1. hexagonal Co3Ta2Si (P6_3/mmc): DFT-PBE largest atomic spin magnetic moment 0.000 μB
2. monoclinic MnPb2S3 (C2/m): DFT-PBEsol largest atomic spin magnetic moment 4.162 μB
3. cubic MnZrF6 (Fm-3m): DFT-r2SCAN largest atomic spin magnetic moment 4.642 μB
4. Y2CoTiO6 (P21/c): PBE+U largest atomic spin magnetic moment 2.630 μB
5. magnetite (Fe3O4): DFT-HSE06 largest atomic spin magnetic moment 4.004 μB [experimental value: ordered moment 3.6 μB (single crystal, for Fe, 298 K, B (octahedral) site, possibly 1.2% Ti, room temperature uncertain)]
6. rhombohedral ZrMn3Cs2F12 (R-3m): PBE+U largest atomic spin magnetic moment 4.670 μB
7. monoclinic MnSbTe3 (C2/m): rev-vdW-DF2 largest atomic spin magnetic moment 2.825 μB
8. monoclinic ReNi5O8 (Cm): DFT-r2SCAN largest atomic spin magnetic moment 1.660 μB
9. grattarolaite (Fe3PO7) (R3m), +2.4% biaxial strain in the (0001) plane: DFT-PBE (remark: not the ground state) largest atomic spin magnetic moment 3.993 μB, average in-plane stress (tensile positive) 3.956 GPa [experimental value: unstrained Fe3PO7 (rhombohedral, R3m): ordered moment 4.14 μB (for Fe, neutron powder diffraction)]
10. siderite (FeCO3): revTPSS largest atomic spin magnetic moment 3.609 μB [experimental value: ordered moment 5 μB (calcite type, for Fe, neutron diffraction)]
11. MnHgS2 (P-4m2): DFT (LDA) (remark: not the ground state) largest atomic spin magnetic moment 4.169 μB
12. rhombohedral GdNaSSe (R3m), biaxially strained by +3% in the (0001) plane: DFT-r2SCAN largest atomic spin magnetic moment 6.767 μB
13. rhombohedral HfMnO3 (R3c), (0001) in-plane biaxial strain of +1.5%, no out-of-plane cell relaxation: PBEsol+U largest atomic spin magnetic moment 4.604 μB
14. monoclinic HfCrCuSe4 (P2/m): DFT-PBE largest atomic spin magnetic moment 2.661 μB
15. tetragonal Zn3Ru8Eu (I4_1/amd): PBE+U largest atomic spin magnetic moment 6.630 μB
16. Li2CuW2O8 (P-1), -3% uniaxial strain along [100]: revPBE largest atomic spin magnetic moment 0.573 μB [experimental value: unstrained Li2CuW2O8 (P-1): ordered moment 0.65 μB (for Cu, 1.5 K, neutron powder diffraction)]
17. tetragonal RuTiSr2O6 (P4/mmm): DFT-HSE06 largest atomic spin magnetic moment 1.131 μB
18. rhombohedral CrIrK6F12 (R-3m): rSCAN largest atomic spin magnetic moment 2.746 μB
19. monoclinic Sn3Cr5Li4O16 (Cm): DFT-r2SCAN largest atomic spin magnetic moment 2.920 μB
20. tetragonal In2Eu3O5F2 (I4/mmm), lattice parameters set to Ba3In2O5F2 values: DFT-PBEsol largest atomic spin magnetic moment 6.893 μB
21. YFe6GaGe5 (P6mm): DFT-PBE largest atomic spin magnetic moment 1.820 μB
22. cubic Ga4Mn (Im-3m): DFT-PBE largest atomic spin magnetic moment 1.031 μB [experimental value: ordered moment 0.8 μB (cubic PtHg4 type, for Mn, 1.5 K, neutron powder diffraction)]
23. rhombohedral Ni8YGdMg2 (R3m): PBE+U largest atomic spin magnetic moment 6.920 μB
24. monoclinic Sn2FeMn3O8 (C2/m): PBE+U largest atomic spin magnetic moment 4.600 μB
25. monoclinic TaFeO4 (C2/m): LAK largest atomic spin magnetic moment 4.185 μB [experimental value: TaFeO4 (P42/mnm): ordered moment 2.96 μB (for Fe, 77 K)]
26. tetragonal In8MnCa2 (P4/mmm): DFT-PBE largest atomic spin magnetic moment 3.270 μB
27. CrPCl, 2D sheet, uniaxially strained in-plane by +3%, normal to a shortest lattice vector: WC largest atomic spin magnetic moment 2.371 μB, energy difference ΔE with respect to the unstrained lattice 4.996 meV per atom, uniaxial stress (tension positive) 1.547 N/m
28. orthorhombic V3TaO8 (Cmmm): HSE03 largest atomic spin magnetic moment 1.127 μB
29. VCl2I2 (Cmmm): DFT (LDA) largest atomic spin magnetic moment 1.094 μB
30. cubic V2AlO4, initial structure: Imma: DFT-r2SCAN (remark: not the ground state; doubtful: the cell's symmetry or starting geometry may have kept it from a lower structure) largest atomic spin magnetic moment 2.247 μB, relative energy E_rel (reference: Fd-3m structure) -0.01 meV per atom
31. rhombohedral CrAgS2 (R3m), biaxially strained by +1% in the (0001) plane: PBE+U largest atomic spin magnetic moment 3.306 μB, energy difference ΔE with respect to the unstrained lattice 1.246 meV per atom, average in-plane stress (tensile positive) 1.103 GPa [experimental value: unstrained CrAgS2 (R3m): ordered moment 2.66 μB (for Cr, 1.5 K, neutron powder diffraction)]
32. monoclinic ZnCo2Rb3F9 (Cm): PBE+U largest atomic spin magnetic moment 2.780 μB